DFT results

monoclinic Nd2PdPtO5 (Pm, monoclinic), temperature: 300
functional: DFT-HSE06
maximum directional lattice thermal conductivity κ_lat at room temperature (BTE with HSE06 force constants): 8.01 W m-1 K-1
mean phonon thermal conductivity κ_ph at room temperature for isotopically pure material (Boltzmann transport, HSE06): 6.82 W m-1 K-1
4-phonon scattering normalised by total scattering for heat-transporting modes at room temperature (phonon Boltzmann equation, HSE06 hybrid DFT): 4.8 %
phonon mean free path at which the normalized cumulative κ_L reaches 0.5 (BTE with HSE06, T = 300 K): 66.3 nm
phonon thermal conductivity along a at room temperature from the BTE with HSE06 force constants: 5.87 W m-1 K-1
lattice contribution to the thermal conductivity along b at room temperature (Boltzmann transport, HSE06 hybrid functional): 8.01 W m-1 K-1

trigonal B2OS2 (P-3m1, trigonal), temperature: 300
functional: HSE06+D3
maximum directional lattice thermal conductivity κ_lat at room temperature (BTE with HSE06 force constants): 72.83 W m-1 K-1
mean phonon thermal conductivity κ_ph at room temperature for isotopically pure material (Boltzmann transport, HSE06): 52.05 W m-1 K-1
4-phonon scattering normalised by total scattering for heat-transporting modes at room temperature (phonon Boltzmann equation, HSE06 hybrid DFT): 9.0 %
phonon mean free path at which the normalized cumulative κ_L reaches 0.5 (BTE with HSE06, T = 300 K): 174.3 nm
phonon thermal conductivity along a at room temperature from the BTE with HSE06 force constants: 72.83 W m-1 K-1
lattice contribution to the thermal conductivity along b at room temperature (Boltzmann transport, HSE06 hybrid functional): 72.83 W m-1 K-1

monoclinic CuP2 (P21/c, monoclinic), temperature: 300
functional: DFT-HSE06
maximum directional lattice thermal conductivity κ_lat at room temperature (BTE with HSE06 force constants): 3.98 W m-1 K-1
mean phonon thermal conductivity κ_ph at room temperature for isotopically pure material (Boltzmann transport, HSE06): 3.30 W m-1 K-1
4-phonon scattering normalised by total scattering for heat-transporting modes at room temperature (phonon Boltzmann equation, HSE06 hybrid DFT): 17.0 %
phonon mean free path at which the normalized cumulative κ_L reaches 0.5 (BTE with HSE06, T = 300 K): 61.2 nm
phonon thermal conductivity along a at room temperature from the BTE with HSE06 force constants: 3.42 W m-1 K-1
lattice contribution to the thermal conductivity along b at room temperature (Boltzmann transport, HSE06 hybrid functional): 3.11 W m-1 K-1
measured: thermal conductivity = 4.66 W/(m K) (single crystal, in the basal plane, 300 K, less the electrons' part, steady-state comparative method)

monoclinic Ca2V2O7 (C2/m, monoclinic), temperature: 300
functional: DFT-HSE06
maximum directional lattice thermal conductivity κ_lat at room temperature (BTE with HSE06 force constants): 4.40 W m-1 K-1
mean phonon thermal conductivity κ_ph at room temperature for isotopically pure material (Boltzmann transport, HSE06): 3.84 W m-1 K-1
4-phonon scattering normalised by total scattering for heat-transporting modes at room temperature (phonon Boltzmann equation, HSE06 hybrid DFT): 21.2 %
phonon mean free path at which the normalized cumulative κ_L reaches 0.5 (BTE with HSE06, T = 300 K): 15.3 nm
phonon thermal conductivity along a at room temperature from the BTE with HSE06 force constants: 4.11 W m-1 K-1
lattice contribution to the thermal conductivity along b at room temperature (Boltzmann transport, HSE06 hybrid functional): 3.35 W m-1 K-1

Rh2O3(II)
functional: DFT-HSE06
maximum directional lattice thermal conductivity κ_lat at room temperature (BTE with HSE06 force constants): 58.95 W m-1 K-1

monoclinic MnPtO4 (P2/m, monoclinic), temperature: 300
functional: DFT-HSE06
remark: without scattering by spins
maximum directional lattice thermal conductivity κ_lat at room temperature (BTE with HSE06 force constants): 67.17 W m-1 K-1
mean phonon thermal conductivity κ_ph at room temperature for isotopically pure material (Boltzmann transport, HSE06): 42.59 W m-1 K-1
phonon thermal conductivity along a at room temperature from the BTE with HSE06 force constants: 29.19 W m-1 K-1
lattice contribution to the thermal conductivity along b at room temperature (Boltzmann transport, HSE06 hybrid functional): 67.17 W m-1 K-1
HSE06 κ_ph(300 K) along the crystallographic c axis from the Peierls–Boltzmann equation: 30.42 W m-1 K-1

orthorhombic Sc2ZrO5 (Cmcm, orthorhombic), temperature: 300
functional: DFT-HSE06
maximum directional lattice thermal conductivity κ_lat at room temperature (BTE with HSE06 force constants): 14.92 W m-1 K-1
mean phonon thermal conductivity κ_ph at room temperature for isotopically pure material (Boltzmann transport, HSE06): 13.42 W m-1 K-1
4-phonon scattering normalised by total scattering for heat-transporting modes at room temperature (phonon Boltzmann equation, HSE06 hybrid DFT): 5.7 %
phonon mean free path at which the normalized cumulative κ_L reaches 0.5 (BTE with HSE06, T = 300 K): 67.6 nm
phonon thermal conductivity along a at room temperature from the BTE with HSE06 force constants: 14.01 W m-1 K-1
lattice contribution to the thermal conductivity along b at room temperature (Boltzmann transport, HSE06 hybrid functional): 11.11 W m-1 K-1

monoclinic Ca2Sn3O8 (C2/m, monoclinic)
functional: DFT-HSE06
maximum directional lattice thermal conductivity κ_lat at room temperature (BTE with HSE06 force constants): 12.62 W m-1 K-1

CuIn2PS2 (I-4m2), temperature: 300
functional: DFT-HSE06
maximum directional lattice thermal conductivity κ_lat at room temperature (BTE with HSE06 force constants): 8.94 W m-1 K-1
mean phonon thermal conductivity κ_ph at room temperature for isotopically pure material (Boltzmann transport, HSE06): 8.43 W m-1 K-1
4-phonon to total scattering rate ratio τ_4ph⁻¹/τ_tot⁻¹ for heat-carrying modes at room temperature (HSE06): 20 %
phonon mean free path at which the normalized cumulative κ_L reaches 0.5 (BTE with HSE06, T = 300 K): 233.1 nm
phonon thermal conductivity along a at room temperature from the BTE with HSE06 force constants: 8.94 W m-1 K-1
lattice contribution to the thermal conductivity along b at room temperature (Boltzmann transport, HSE06 hybrid functional): 8.94 W m-1 K-1

tetragonal CuBe2AlS4 (I-4, tetragonal), temperature: 300
functional: DFT-HSE06
maximum directional lattice thermal conductivity κ_lat at room temperature (BTE with HSE06 force constants): 15.66 W m-1 K-1
mean phonon thermal conductivity κ_ph at room temperature for isotopically pure material (Boltzmann transport, HSE06): 15.54 W m-1 K-1
4-phonon scattering normalised by total scattering for heat-transporting modes at room temperature (phonon Boltzmann equation, HSE06 hybrid DFT): 8.2 %
phonon mean free path at which the normalized cumulative κ_L reaches 0.5 (BTE with HSE06, T = 300 K): 343.3 nm
phonon thermal conductivity along a at room temperature from the BTE with HSE06 force constants: 15.66 W m-1 K-1
lattice contribution to the thermal conductivity along b at room temperature (Boltzmann transport, HSE06 hybrid functional): 15.66 W m-1 K-1

orthorhombic CoAl5Te3O18 (Cmm2, orthorhombic), temperature: 300
functional: DFT-HSE06
maximum directional lattice thermal conductivity κ_lat at room temperature (BTE with HSE06 force constants): 29.87 W m-1 K-1
mean phonon thermal conductivity κ_ph at room temperature for isotopically pure material (Boltzmann transport, HSE06): 30.10 W m-1 K-1
4-phonon scattering normalised by total scattering for heat-transporting modes at room temperature (phonon Boltzmann equation, HSE06 hybrid DFT): 1.8 %
phonon mean free path at which the normalized cumulative κ_L reaches 0.5 (BTE with HSE06, T = 300 K): 115.3 nm
phonon thermal conductivity along a at room temperature from the BTE with HSE06 force constants: 29.81 W m-1 K-1
lattice contribution to the thermal conductivity along b at room temperature (Boltzmann transport, HSE06 hybrid functional): 27.92 W m-1 K-1

tetragonal CuGaGeSiAs4 (I-4, tetragonal), temperature: 300
functional: DFT-HSE06
maximum directional lattice thermal conductivity κ_lat at room temperature (BTE with HSE06 force constants): 24.22 W m-1 K-1
mean phonon thermal conductivity κ_ph at room temperature for isotopically pure material (Boltzmann transport, HSE06): 23.81 W m-1 K-1
4-phonon scattering normalised by total scattering for heat-transporting modes at room temperature (phonon Boltzmann equation, HSE06 hybrid DFT): 9.0 %
phonon mean free path at which the normalized cumulative κ_L reaches 0.5 (BTE with HSE06, T = 300 K): 311.2 nm
phonon thermal conductivity along a at room temperature from the BTE with HSE06 force constants: 24.22 W m-1 K-1
lattice contribution to the thermal conductivity along b at room temperature (Boltzmann transport, HSE06 hybrid functional): 24.22 W m-1 K-1

TlCuCd2Sb2Se4S2 (I-4), temperature: 300
functional: DFT-HSE06
maximum directional lattice thermal conductivity κ_lat at room temperature (BTE with HSE06 force constants): 0.28 W m-1 K-1
mean phonon thermal conductivity κ_ph at room temperature for isotopically pure material (Boltzmann transport, HSE06): 0.24 W m-1 K-1
4-phonon scattering normalised by total scattering for heat-transporting modes at room temperature (phonon Boltzmann equation, HSE06 hybrid DFT): 27.8 %
phonon mean free path at which the normalized cumulative κ_L reaches 0.5 (BTE with HSE06, T = 300 K): 1.9 nm
phonon thermal conductivity along a at room temperature from the BTE with HSE06 force constants: 0.22 W m-1 K-1
lattice contribution to the thermal conductivity along b at room temperature (Boltzmann transport, HSE06 hybrid functional): 0.22 W m-1 K-1

Be3CoSe4 (P-43m), temperature: 300
functional: DFT-HSE06
remark: without scattering by spins
maximum directional lattice thermal conductivity κ_lat at room temperature (BTE with HSE06 force constants): 39.36 W m-1 K-1
mean phonon thermal conductivity κ_ph at room temperature for isotopically pure material (Boltzmann transport, HSE06): 46.23 W m-1 K-1
phonon thermal conductivity along a at room temperature from the BTE with HSE06 force constants: 39.36 W m-1 K-1
lattice contribution to the thermal conductivity along b at room temperature (Boltzmann transport, HSE06 hybrid functional): 39.36 W m-1 K-1
HSE06 κ_ph(300 K) along the crystallographic c axis from the Peierls–Boltzmann equation: 39.36 W m-1 K-1

orthorhombic BeSiO3 (Ibam, orthorhombic), temperature: 300, grain: 20
functional: DFT-HSE06
maximum directional lattice thermal conductivity κ_lat at room temperature (BTE with HSE06 force constants): 37.20 W m-1 K-1
mean phonon thermal conductivity κ_ph at room temperature for isotopically pure material (Boltzmann transport, HSE06): 31.21 W m-1 K-1
4-phonon scattering normalised by total scattering for heat-transporting modes at room temperature (phonon Boltzmann equation, HSE06 hybrid DFT): 9.5 %
phonon mean free path at which the normalized cumulative κ_L reaches 0.5 (BTE with HSE06, T = 300 K): 95.3 nm
phonon thermal conductivity along a at room temperature from the BTE with HSE06 force constants: 37.20 W m-1 K-1
lattice contribution to the thermal conductivity along b at room temperature (Boltzmann transport, HSE06 hybrid functional): 25.69 W m-1 K-1

trigonal Be2AuAlO4 (P-3m1, trigonal), temperature: 300
functional: DFT-HSE06
maximum directional lattice thermal conductivity κ_lat at room temperature (BTE with HSE06 force constants): 69.07 W m-1 K-1
mean phonon thermal conductivity κ_ph at room temperature for isotopically pure material (Boltzmann transport, HSE06): 52.83 W m-1 K-1
4-phonon scattering normalised by total scattering for heat-transporting modes at room temperature (phonon Boltzmann equation, HSE06 hybrid DFT): 6.0 %
phonon mean free path at which the normalized cumulative κ_L reaches 0.5 (BTE with HSE06, T = 300 K): 35.6 nm
phonon thermal conductivity along a at room temperature from the BTE with HSE06 force constants: 69.07 W m-1 K-1
lattice contribution to the thermal conductivity along b at room temperature (Boltzmann transport, HSE06 hybrid functional): 69.07 W m-1 K-1